Calculations on As2CaNi2 [P4/nmm] with SevenNet-0 (machine-learned potential) yield a cell volume per atom of 17 Å³/atom.
With vdW-DF3-opt1, we obtain for Hf4WS4Se6 [P3m1] a cell volume per atom of 22 Å³/atom.
Calculations on Mo3Ti2 [R-3m] with DFT-PBEsol yield a cell volume per atom of 15 Å³/atom.
With DFT-PBEsol, we obtain for Ta4Nb3 [I4/mmm] a cell volume per atom of 18 Å³/atom.
With DFT-PBEsol, we obtain for PbSSe3Zn3 [Pmm2] (uniaxial strain ε = +1.5% along [010]) a cell volume per atom of 25 Å³/atom.
With PET-MAD-S 1.6 (machine-learned potential), we obtain for Mo3Ta2V2 [C2/m] a cell volume per atom of 16 Å³/atom.
Calculations on AgBr3 [R-3m] with MS0 yield a cell volume per atom of 32 Å³/atom.
With PET-OMat-S (machine-learned potential), we obtain for Li2BaSiO4 [I-42m] (+1% biaxial strain in the (100) plane) a cell volume per atom of 13 Å³/atom. As measured, unstrained Li2BaSiO4 (P63cm) has a volume of 12.55 Å³/atom (298 K, diffraction).
With DFT-r2SCAN, we obtain for TaVGe [Imma] (-1.6% uniaxial strain along [100]) a cell volume per atom of 15 Å³/atom.
Calculations on Al5As2InNP3 [Pm] with SOGGA11 yield a cell volume per atom of 20 Å³/atom.
Calculations on Cu2Ti [Cmcm] with DFT-PBEsol yield a cell volume per atom of 13 Å³/atom.
Calculations on Cr7V [I4/mmm] (pressure: 2 GPa) with DFT-HSE06 yield a cell volume per atom of 11 Å³/atom.
Calculations on AsGePSnZn [P1] with DFT (LDA) yield a cell volume per atom of 21 Å³/atom.
With DFT-PBEsol, we obtain for BiCo3 [I4/mmm] a cell volume per atom of 13 Å³/atom.
With PET-MAD-S 1.6 (machine-learned potential), we obtain for dititanium carbide [P-3m1] a cell volume per atom of 13 Å³/atom.
With MACE-MPA-0 (machine-learned potential), we obtain for BeCu4S5 [R3m] ((11-20) biaxial strain, ε = -1%) a cell volume per atom of 17 Å³/atom.
With DFT-PBEsol, we obtain for InLiSe3Zn [Cm] a cell volume per atom of 25 Å³/atom.
Calculations on yttrium bromide [Pmmn] with DFT-HSE06 yield a cell volume per atom of 39 Å³/atom.
Calculations on cubic hafnia with MACE-MPA-0 (machine-learned potential) yield a cell volume per atom of 11 Å³/atom. As measured, HfO2 (Fm-3m) has a volume of 11.15 Å³/atom (diffraction).
Calculations on ordered Mg0.5Zn0.5O [Pna2_1] with DFT (LDA) yield a cell volume per atom of 12 Å³/atom.
Calculations on Ag2LaO4 [I4_1/a] ((001) biaxial strain, ε = +0.75%) with DFT-PBEsol yield a cell volume per atom of 14 Å³/atom.
Calculations on O6PbSn2Sr [I-42m] ((100) biaxial strain, ε = +3%) with DFT-HSE06 yield a cell volume per atom of 14 Å³/atom.
Calculations on HfSe4Sn [P-3m1] ((0001) biaxial strain, ε = +1%) with r2SCAN+rVV10 yield a cell volume per atom of 26 Å³/atom.
With DFT-r2SCAN, we obtain for Ir3Te2 [R32] a cell volume per atom of 20 Å³/atom.
Calculations on SrTl2MoWO8 [R3m] with DFT-r2SCAN yield a cell volume per atom of 18 Å³/atom.
Calculations on AgCu4Ir3 [Pmm2] with SevenNet-l3i5 (machine-learned potential) yield a cell volume per atom of 14 Å³/atom.
Calculations on Ta2Se3 [P21/m] (+0.5% uniaxial strain along [100]) with DFT-HSE06 yield a cell volume per atom of 20 Å³/atom.
With DFT-PBEsol, we obtain for As4BeCdPb2 [I-4] (uniaxial strain ε = -3.6% along [110]) a cell volume per atom of 26 Å³/atom.
Calculations on Al3Pd7 [C2/m] ((010) biaxial strain, ε = -1.6%) with SevenNet-l3i5 (machine-learned potential) yield a cell volume per atom of 15 Å³/atom.
With DFT-r2SCAN, we obtain for Cu2HgSnSe2S2 [Fmm2] (+1.6% biaxial strain in the (001) plane) a cell volume per atom of 23 Å³/atom.
With DFT-PBEsol, we obtain for Ta2CrFe [P42/mmc] a cell volume per atom of 14 Å³/atom.
With rev-vdW-DF2, we obtain for MoNbS4 [R3m] (pressure: 4.5 GPa) a cell volume per atom of 17 Å³/atom.